First-principles data

- Cs2InTiH6 in Fm-3m: MACE-MPA-0 (machine-learned potential) G_H 17.81 GPa, Hill Young's modulus E_H 42.39 GPa, elastic stiffness coefficient c11 53.02 GPa, elastic stiffness coefficient c12 7.67 GPa, elastic stiffness coefficient c44 15.15 GPa, Poisson's ratio (Hill) 0.190
- rock salt lithium hydride, -2% isotropic strain within the (001) plane: DFT (PBEsol) static k value 14.0; vs measured: unstrained LiH (Fm-3m): static permittivity 12.9